Calculated properties

## orthorhombic LuY2BeB5 [No. 38]
r2SCAN results
average volume per atom: 12 Å3/atom

## trigonal PbSnTa2S4 [No. 164]
r2SCAN results
average volume per atom: 21 Å3/atom

## cubic ScRh3Be [No. 221]
r2SCAN results
average volume per atom: 14 Å3/atom

## tetragonal Li2SrSnS4 [No. 121]
r2SCAN results
average volume per atom: 22 Å3/atom
measured: volume 21.94 Å³/atom (296 K, diffraction)

## NaLi2AlAs2 [I-42d]
r2SCAN+rVV10 results
average volume per atom: 20 Å3/atom

## trigonal Y2CF [No. 164]
r2SCAN results
average volume per atom: 18 Å3/atom

## cubic Mg2RhH6 [No. 225]
PBE results
average volume per atom: 8 Å3/atom

## cubic Pd3In7 [No. 229]
r2SCAN results
average volume per atom: 21 Å3/atom